Computed values

Compound; Symmetry; Case; Theory; Remark; Result; lab value
wolframite-type scandium tantalate; -; -; the study of doping limits (r2SCAN, against HSE06's band edges); -; "n-type doping limit below the conduction-band bottom 0.71 eV; p-type doping limit above the valence-band top 2.07 eV"; -
SrLaCuS3; Cmcm; -; r²SCAN; -; electronic permittivity by r2SCAN 5.90; -
hexagonal BaPd3Cu2; P6/mmm; (21-32) surface; r2SCAN+rVV10; -; surface energy 1.57 J/m2; -
La2MgSnO6; R-3; -; an estimate of Ce³⁺'s light (PBEsol ΔSCF and a learned potential's force constants, scaled to measurement); -; estimated energy of Ce³⁺'s 5d-4f emission 3.98 eV; -
monoclinic boron carbide (B4C); Cm; -; G0W0 from r2SCAN; -; calculated excess of the least direct gap over the band gap by G0W0, before the exciton 0.35 eV; -
perovskite gadolinium chromite; -; (100) surface; r²SCAN; -; adsorption energy of H on an anion -0.25 eV; -
Heusler Au2ZrIn; -; (211) surface; r2SCAN+rVV10; -; surface energy 1.48 J/m2; -
K2CuTaSe4; Fddd; -; r²SCAN; -; formation energy -1.12 eV/atom; -
rhombohedral Rb2GeTe3O12; R-3m; V(Rb); the study of a defect (r2SCAN, against HSE06's band edges, with one trapped carrier's self-interaction removed); -; defect's formation energy in mid-gap, under the growth that favours it 2.63 eV; -
orthorhombic Pd5Al6; Immm; -; r²SCAN; -; mean energy of a set of vacancies 0.80 eV; -
cubic RuSn; Pm-3m; -; r²SCAN; -; formation energy -0.06 eV/atom; -
monoclinic Y3U2Ru4; C2/m; -; r²SCAN; -; net magnetic moment 0.00 μB/atom; -
rhombohedral RbNa2Au3Bi2; R-3m; -; r2SCAN+rVV10; -; bulk modulus 27 GPa; -
hexagonal GdPt2Sn; P6_3/mmc; (10-13) surface; r²SCAN; -; work function 3.79 eV; -
orthorhombic Zr7Pt10; Cmce; (110) surface; r²SCAN; -; work function 4.13 eV; -
tetragonal Hf8N5; P-4m2; B(i); r²SCAN; -; "binding energy of one added B atom 1.26 eV; volume that one added B atom takes up 5.4 Å³; change of the cell's net moment with one B atom added 0.00 μB"; -
tetragonal La2MgSi2; P4/mbm; -; r²SCAN; -; "shear modulus 45 GPa; Young's modulus 111 GPa"; -
cubic Cd3BeTe4; P-43m; -; r²SCAN; -; bulk modulus 44 GPa; -
PbO; Pmn21; -; r2SCAN+rVV10; -; calculated band gap 2.08 eV; PbO (phase not stated): band gap = 2.0 eV
orthorhombic La2(CN2)NCl; Cmmm; -; r2SCAN+rVV10; -; volume 18.0 Å³/atom; volume = 18.23 Å³/atom (293 K, diffraction)
orthorhombic La4Rh3Au; Pmm2; -; r²SCAN; -; formation energy -0.80 eV/atom; -
hexagonal LiSiB; P6_3mc; -; HSE; -; calculated band gap 1.29 eV; -
monoclinic SmIO5; C2/c; -; r²SCAN; -; volume 14.3 Å³/atom; -
orthorhombic gadolinium scandate (GdScO3); Pnma; -; r²SCAN; -; "elongation of the equilibrium shape 1.07; flatness of the equilibrium shape 1.03; mean surface energy of the equilibrium shape 1.373 J/m²; formation energy of a 5 nm particle -3.659 eV per atom"; -
orthorhombic Ga16Al16BiAs31; Fmm2; -; r2SCANh; -; net magnetic moment 0.00 μB/atom; -
MgGeP2; I-42d; -; HSE; -; calculated least direct gap 2.07 eV; MgGeP2 (sphalerite, F-43m): band gap = 2.0 eV
orthorhombic Y4AgSe3; Cmmm; -; r²SCAN; -; "shear modulus 33 GPa; Young's modulus 86 GPa"; -
monoclinic Rb2GeS3; C2/m; (001) surface; r²SCAN; -; surface energy 0.21 J/m2; -
Nb3Be2B4; Cmmm; (111) surface; r²SCAN; -; surface energy 2.92 J/m2; -
orthorhombic TiTa3C4; Cmmm; -; r²SCAN; -; volume 10.9 Å³/atom; -
triclinic CoRu11O48; P1; -; r2SCAN+rVV10; -; volume 14.3 Å³/atom; -
Mg2IrO4; C2221; (010) surface; r²SCAN; may be polar; surface energy 1.73 J/m2; -